Calculated properties

compound  symmetry  system  experiment  functional  remark  result
BaCaAg2As2  P-3m1  Au substituting for Ag, 1 in 8  -  r2SCANh  -  calculated largest Eg near the Fermi energy 0.479 eV; calculated energy separation between the highest filled and lowest empty states 0.479 eV
InAl3N4  Pm  C_{N} (site 4 of 4), 6.25% C doping  -  HSE06@PBE  -  calculated largest Eg near the Fermi energy 1.372 eV; calculated energy separation between the highest filled and lowest empty states 1.300 eV; net spin magnetisation per cell 1 μ_B; maximum spin magnetic moment on a single atom 0.176 μ_B
potassium metaborate  R-3c  -  -  DFT-HSE06  -  calculated largest Eg near the Fermi energy 5.835 eV; calculated energy separation between the highest filled and lowest empty states 5.835 eV
Mg3Cd2Zn3O8  P3m1  -  -  PBE0-1/3  -  calculated largest Eg near the Fermi energy 3.704 eV; calculated energy separation between the highest filled and lowest empty states 3.704 eV
SrH4N2  Fddd  -  -  DFT-HSE06  -  calculated largest Eg near the Fermi energy 3.776 eV; calculated energy separation between the highest filled and lowest empty states 3.776 eV
AlBN2  Imm2  Zn substituting for B (site 1 of 3), 12.5% Zn  -  mTASK  doubtful: the cells may differ in a second way, such as a distortion that only some of them made, so their differences needn't come from the stated change  calculated largest Eg near the Fermi energy 2.989 eV
Sr2Hf3S8  C2/m  -  -  DFT-HSE06  -  calculated largest Eg near the Fermi energy 2.636 eV; calculated energy separation between the highest filled and lowest empty states 2.636 eV
CaPdO3  Cmcm  -  -  evGW0@PBEsol  -  calculated largest Eg near the Fermi energy 2.147 eV; calculated energy separation between the highest filled and lowest empty states 2.147 eV
MnC6N6H8O2  C2/m  neutral O vacancy, 46-atom cell  -  sX-LDA  -  calculated largest Eg near the Fermi energy 5.313 eV; calculated energy separation between the highest filled and lowest empty states 5.313 eV; net spin magnetisation per cell 10 μ_B; maximum spin magnetic moment on a single atom 4.688 μ_B
post-perovskite magnesium metagermanate  Cmcm  Mo_{Mg}, site fraction 1/6  undoped MgGeO3 (Pbca): optical gap = 5.68 eV (polycrystal, 295 K, diffuse reflectance)  B1WC  doubtful: the moment doesn't fit the electron count, so bands are partly filled on this k-mesh  calculated largest Eg near the Fermi energy 2.740 eV; calculated energy separation between the highest filled and lowest empty states 0.000 eV; net spin magnetisation per cell 2.25 μ_B; maximum spin magnetic moment on a single atom 1.907 μ_B
RbBe2F5  C2  Cs_{Rb}, 25% Cs doping  -  DD-r2SCANH  -  calculated largest Eg near the Fermi energy 13.63 eV; calculated energy separation between the highest filled and lowest empty states 13.63 eV
Si2CN4  Pc  Ge substituting for N (3-fold site), 1 in 16  -  DFT-HSE06  -  calculated largest Eg near the Fermi energy 2.290 eV; calculated energy separation between the highest filled and lowest empty states 1.946 eV; net spin magnetisation per cell 1 μ_B; maximum spin magnetic moment on a single atom 0.376 μ_B
K2PbO3  Cmc21  Sc substituting for Pb, 1 in 6  -  DFT-HSE06  -  calculated largest Eg near the Fermi energy 1.657 eV; calculated energy separation between the highest filled and lowest empty states 1.657 eV; net spin magnetisation per cell 1 μ_B; maximum spin magnetic moment on a single atom 0.838 μ_B
Hf2ZrS3Se3  R3  V substituting for Zr, 1 in 4  -  HISS  doubtful  calculated largest Eg near the Fermi energy 1.329 eV
Mg2Cd3SSe4  Imm2  neutral Va_{Se} (next to 3 Cd and 1 Mg), 30-atom supercell  -  LC-ωPBE  -  calculated largest Eg near the Fermi energy 7.246 eV; calculated energy separation between the highest filled and lowest empty states 7.246 eV
tantala  Pmmn  Ge_{O} (site 1 of 3), 5% Ge doping  undoped Ta2O5 (phase not stated): band gap = 4.2 eV (300 K)  DFT-HSE06  -  calculated largest Eg near the Fermi energy 1.491 eV; calculated energy separation between the highest filled and lowest empty states 1.251 eV
Sn2GeSi3N8  Cm  C_{N} (site 1 of 6), site fraction 1/16  -  DFT-r2SCAN  -  calculated largest Eg near the Fermi energy 1.033 eV; calculated energy separation between the highest filled and lowest empty states 0.061 eV
magnesium selenate  Pnma  H_{O} (site 3 of 3), site fraction 1/32  -  DFT-HSE06  -  calculated largest Eg near the Fermi energy 2.475 eV; calculated energy separation between the highest filled and lowest empty states 2.475 eV; net spin magnetisation per cell 1 μ_B; maximum spin magnetic moment on a single atom 0.322 μ_B
RbAgZnSe2  C2/m  Mg_{Zn}, site fraction 1/6  -  DFT-r2SCAN  -  calculated largest Eg near the Fermi energy 2.024 eV; calculated energy separation between the highest filled and lowest empty states 2.024 eV
1T-hafnium disulfide  P-3m1  Ru_{Hf}, site fraction 1/9  undoped HfS2 (P-3m1): band gap = 1.9 eV  rVV10  -  calculated largest Eg near the Fermi energy 0.892 eV; calculated energy separation between the highest filled and lowest empty states 0.000 eV
dreyerite (BVO)  -  -  -  RS-DDH  -  calculated largest Eg near the Fermi energy 4.027 eV; calculated energy separation between the highest filled and lowest empty states 4.027 eV
ZnTe  F-43m  -  band gap = 2.3 eV (300 K)  evGW0@r2SCAN  -  calculated largest Eg near the Fermi energy 2.486 eV; calculated energy separation between the highest filled and lowest empty states 2.486 eV
indium monosulfide  Pnnm  Pb_{In}, site fraction 1/16  undoped InS (β, orthorhombic, Pnnm): band gap = 2.07 eV (indirect)  DFT-r2SCAN  -  calculated largest Eg near the Fermi energy 0.693 eV; calculated energy separation between the highest filled and lowest empty states 0.000 eV
Ba2BiTaO6  C2/m  Li substituting for Bi, 1 in 4  Ba2BiTaO6 (R-3): band gap = 3.2 eV (film, 40 nm, optical absorption)  DFT-HSE06  -  calculated largest Eg near the Fermi energy 1.705 eV; calculated energy separation between the highest filled and lowest empty states 1.307 eV